Simulation summary

formula & space group & theory & V/N [A^3/atom] & experiment \\
\hline
triclinic KNa$_7$Ba$_4$Mg$_4$(PO$_4$)$_8$ & P1 & r²SCAN & 12.4 & - \\
tetragonal CsPt$_2$Si$_2$ & I4/mmm & r²SCAN & 25.0 & - \\
rhombohedral Tl$_2$Hf$_5$N$_4$ & R$\bar{3}$m & r²SCAN & 15.0 & - \\
monoclinic Cu$_{11}$O$_{12}$ & C2/m & r2SCAN+U+rVV10 & 10.6 & - \\
rhombohedral Zr$_3$N$_2$Se$_2$ & R$\bar{3}$m & r²SCAN & 17.3 & - \\
Tc3RuO & P-3m1 & r²SCAN & 13.2 & - \\
orthorhombic Cs$_3$Tb$_2$Te$_2$BrCl$_4$ & Pmmn & r2SCAN+rVV10 & 36.3 & - \\
orthorhombic lutetium molybdate & Pbcn & r²SCAN & 19.9 & - \\
tetragonal Hf$_3$TiTe$_2$ & P4mm & r2SCAN+D4 & 24.1 & - \\
hexagonal K$_2$TaNbTe$_4$ & P$\bar{6}$m2 & r2SCAN+rVV10 & 27.7 & - \\
tetragonal manganese distannide & I4/mcm & r2SCAN+rVV10 & 20.6 & volume 20.13 Å³/atom (diffraction) \\
rhombohedral Na$_2$Mg$_3$W$_5$N$_{10}$ & R3m & r²SCAN & 10.2 & - \\
Cs2K & P42/mnm & r²SCAN & 106.4 & - \\
monoclinic Zn$_2$Al$_2$Se$_5$ & C2 & HSEsol & 23.4 & - \\
orthorhombic Zr$_2$O$_3$Te & Pca2$_1$ & r2SCAN+rVV10 & 15.7 & - \\
tetragonal CaBe$_8$N$_6$ & I$\bar{4}$ & r²SCAN & 7.8 & - \\
cubic V$_4$Mn$_3$Al & Im$\bar{3}$m & r²SCAN & 13.8 & - \\
Mn4ScN5 & R-3m & r²SCAN & 9.6 & - \\
hexagonal Sr$_2$Th$_3$Sn$_3$C & P6$_3$/mcm & r²SCAN & 29.1 & - \\
cubic LiMg$_{26}$Se$_{26}$At & F$\bar{4}$3m & HSEsol & 26.1 & - \\
tetragonal Ag$_2$ZnSnTe$_4$ & I$\bar{4}$2m & r2SCAN+rVV10 & 31.7 & - \\
trigonal Li$_3$Ag$_{14}$GaBr$_{18}$ & P31m & r2SCAN+D4 & 27.7 & - \\
tetragonal Sr$_2$TiVO$_6$ & I4/mmm & r2SCAN+U & 11.7 & - \\
tetragonal TiVN & P4/nmm & r²SCAN & 11.0 & - \\